crystal & space group & case & method & remark & result & observed \\
\hline
OsAl2 & Immm & - & r2SCAN meta-GGA & - & density of electronic states g(E) within roughly 0.4 eV on either side of the Fermi level 0.565 states/eV per atom; spin polarization ratio near the Fermi energy -13.67 %; maximum atom-resolved spin moment 0.327 μB & - \\
orthorhombic LaTaO4 & - & - & DFT-LDA & - & theoretical direct gap Eg,dir 3.275 eV & - \\
monoclinic Zr2TiVSi8 & P2, #3 & - & GGA-PBEsol & - & density of electronic states g(E) within roughly 0.4 eV on either side of the Fermi level 0.313 states/eV per atom & - \\
PbTiI6 & R3 & - & vdW-DF2 & - & Hill shear modulus 8.03 GPa; Hill-averaged Young's modulus 20.90 GPa; elastic tensor component C11 29.61 GPa; elastic tensor component C12 13.01 GPa; elastic tensor component C13 10.96 GPa & - \\
Cd5S3SeTe & Imm2 & - & GGA-PBEsol & - & atomic volume 27.2 Å^3/atom & - \\
C & Fd-3m & - & HSE06 hybrid DFT & - & theoretical direct gap Eg,dir 7.009 eV & smallest direct gap 7.4 eV (diamond, 298 K) \\
cubic MnFe & Pm-3m, #221 & uniaxial [111] strain of +1.5% & GGA-PBEsol & - & atomic volume 10.7 Å^3/atom & - \\
rhombohedral GaBi & R-3m, #166 & - & DFT-LDA & - & density of electronic states g(E) within roughly 0.2 eV on either side of the Fermi level 0.534 states/eV per atom; energy per atom referenced to the CsCl-type structure 52.11 meV/atom & - \\
NiCu & Amm2 & - & LAK & doubtful & density of electronic states g(E) within roughly 0.4 eV on either side of the Fermi level 0.850 states/eV per atom & - \\
monoclinic Pt2NiPdGe2Si2 & Pm, #6 & - & GGA-PBEsol & - & ΔEf -0.56 eV per atom & - \\
cubic MgNi2Sn & Fm-3m, #225 & - & GGA-PBEsol & - & atomic volume 14.1 Å^3/atom & volume 14.17 Å³/atom (diffraction) \\
trigonal ordered GaSe0.75S0.25 & P3m1, #156 & - & HSE06 hybrid DFT & - & theoretical direct gap Eg,dir 1.893 eV & - \\
trigonal ScInAlN3 & P3m1, #156 & biaxially strained by +0.5% in the (0001) plane & PET-OMAD-S (machine-learned potential) & - & atomic volume 10.7 Å^3/atom & - \\
cubic Sn2ScTaO6 & Fm-3m, #225 & at the lattice parameters of Sn2FeTaO6 & WC & - & theoretical direct gap Eg,dir 1.748 eV & - \\
TaNbP2 & P-6m2 & - & PET-OMat-S (machine-learned potential) & - & atomic volume 16.1 Å^3/atom & - \\
tetragonal Sr2HfZrO6 & P4/mmm, #123 & - & r2SCAN+rVV10 & - & theoretical bandgap 3.97 eV & - \\
orthorhombic LiGaNb2O6 & Pmm2, #25 & pressurized to 8 GPa & WC & - & density of electronic states g(E) within roughly 0.2 eV on either side of the Fermi level 0.393 states/eV per atom & - \\
Sn3S4Se2 & - & two-dimensional crystal, ε_biax = +0.5% in plane & HSE06@PBE & doubtful & ionization energy 6.65 eV & - \\
tetragonal Cs2AgBiI6 & P4/mmm, #123 & - & PET-OMAD-S (machine-learned potential) & - & Hill shear modulus 8.59 GPa; Hill-averaged Young's modulus 22.33 GPa; elastic tensor component C11 42.99 GPa; elastic tensor component C12 8.14 GPa; elastic tensor component C13 9.24 GPa; elastic tensor component C33 29.69 GPa & - \\
delafossite CuInO2 & R-3m, #166 & - & PBE+D3(BJ) & - & B0 121 GPa & - \\
orthorhombic TiSiO4 & Cmmm, #65 & biaxially strained by -1.5% in the (010) plane & HSE03 & - & theoretical direct gap Eg,dir 2.399 eV & - \\
hexagonal WMoS2Se2 & P-6m2, #187 & biaxially strained by -0.5% in the (0001) plane & PET-OMAD-S+D3(BJ) (machine-learned potential) & without LO-TO splitting & highest-frequency Γ mode without LO–TO splitting 456 1/cm & - \\
CuAg3Cl4 & P-43m & - & GGA-PBE & without LO-TO splitting & highest-frequency Γ mode without LO–TO splitting 214 1/cm & - \\
trigonal AuScAsCl & P3m1, #156 & - & PBE+rVV10L & - & theoretical bandgap 0.00 eV & - \\